Pd2Hg5 (P4/mbm): calculated and measured properties

### Volume
| source | value | notes |
|---|---|---|
| measured | 19.39 Å³/atom | diffraction |
| r²SCAN | 20.26 Å³/atom | calculated |